DFT results

formula; symmetry; system; method; remark; result; experiment
BaSc4Si3; P4/mmm; -; SevenNet-l3i5 (machine-learned potential); -; "modulus of rigidity (Hill average) 26.67 GPa; aggregate Young's modulus Y (VRH) 70.23 GPa; single-crystal elastic constant C11 94.88 GPa; single-crystal elastic constant C12 48.96 GPa; single-crystal elastic constant C13 48.12 GPa; single-crystal elastic constant C33 94.63 GPa"; -
IrCuAl2; P4/mmm; -; LAK; -; calculated band gap Eg 0.0 eV; -
ordered Ge0.75Si0.25O2; C2/m; +2.25% [100]/[010] shear strain; PBEsol; -; "directionally averaged hole effective mass (harmonic mean) 1.281 m₀; strain energy per atom 2.278 meV atom⁻¹; shearing stress (τ) 3.620 GPa"; -
InGa3Al2P6; P3m1; lattice fixed to that of InGa3Al2As6; PBE; -; calculated smallest valence-to-conduction band gap at the same k-point 0.493 eV; -
fluorite CeO2; -; -; PBEsol; doubtful; electron effective mass 3.15 m₀; -
FeNi2Ge; P4/mmm; -1% (001) biaxial strain; r2SCAN; "not the ground state; doubtful"; average volume per atom 11 A^3/atom; -
TaWCo6; P-6m2; +0.75% biaxial strain in the (11-20) plane; PBEsol; -; calculated band gap Eg 0.0 eV; -
Cd2MnZnTe4; Cm; [100] axis strained uniaxially by +2%; SevenNet-0+D3(BJ) (machine-learned potential); -; average volume per atom 32 A^3/atom; -
InBNSb; P3m1; -; PBEsol; -; average volume per atom 17 A^3/atom; -
Ga4P2AsSb; Pm; -; PET-OMat-S+D3(BJ) (machine-learned potential); -; average volume per atom 23 A^3/atom; -
Pt3Zn3Ge2; Pm; -2.4% (001) biaxial strain; r2SCAN; doubtful: it relaxed to a cell whose proportions differ from the given one's by over 8%; "density of states within about 0.2 eV of the Fermi energy 0.315 states/eV per atom; strain energy per atom 5.617 meV atom⁻¹; mean in-plane stress σ∥ (positive = tensile) -2.324 GPa"; -
half-Heusler YPdBi; F-43m; -; LDA; -; "isotropic aggregate VP 4.020 km s⁻¹; transverse wave speed cT in a polycrystalline solid 2.163 km s⁻¹; θD from elastic constants 250.1 K"; -
AuCuSn2; Pnnm; -; PBEsol; -; density of states within about 0.2 eV of the Fermi energy 0.324 states/eV per atom; -
Sc2AlN3; Immm; -3% (001) biaxial strain; r2SCANh; -; calculated smallest valence-to-conduction band gap at the same k-point 2.528 eV; -
Ag5CuSn2; Pmm2; -; PBE; -; density of states within about 0.2 eV of the Fermi energy 0.289 states/eV per atom; -
rhombohedral Sb; R-3m; -2% uniaxial strain along [11-20]; PBEsol; -; average volume per atom 30 A^3/atom; unstrained Sb (R-3m): volume = 29.96 Å³/atom (4 K, diffraction)
Cd7Pb; P4/mmm; -; PBEsol; -; density of states within about 0.2 eV of the Fermi energy 0.372 states/eV per atom; -
CaPbCrNbO6; F-43m; -; r2SCAN; doubtful; directionally averaged hole effective mass (harmonic mean) 2.539 m₀; -
Na4SnO3; Cc; (100) in-plane biaxial strain of -2.4%, no out-of-plane cell relaxation; r2SCAN; -; "directionally averaged hole effective mass (harmonic mean) 1.975 m₀; strain energy per atom 5.785 meV atom⁻¹; mean in-plane stress σ∥ (positive = tensile) -2.465 GPa"; -
NaLiTi2O4; C2/m; -2% (001) biaxial strain; PBEsol; -; "a-axis lattice constant 10.39 angstrom; lattice parameter b 2.862 angstrom; unit-cell edge length c 5.122 angstrom; mass per unit volume 4.183 g/cm3; average nearest-neighbor distance 2.055 angstrom; shortest O–neighbor distance in the first coordination shell 2.012 angstrom"; -
L12 HfRh3; -; -1.2% (001) biaxial strain; SevenNet-l3i5 (machine-learned potential); -; average volume per atom 15 A^3/atom; unstrained HfRh3 (Pm-3m): volume = 14.96 Å³/atom (diffraction)
Ca3PtCrO6; C2/c; -; PBE+U; -; "a-axis lattice constant 9.237 angstrom; lattice parameter b 9.335 angstrom; unit-cell edge length c 6.558 angstrom; β (conventional cell) 90.80 °"; -
Sc5B2N7; R3m; -; PBEsol; -; directionally averaged hole effective mass (harmonic mean) 4.615 m₀; -
alpha-GeTe; -; -; PBEsol; -; average volume per atom 26 A^3/atom; GeTe (Fm-3m): volume = 26.81 Å³/atom (diffraction)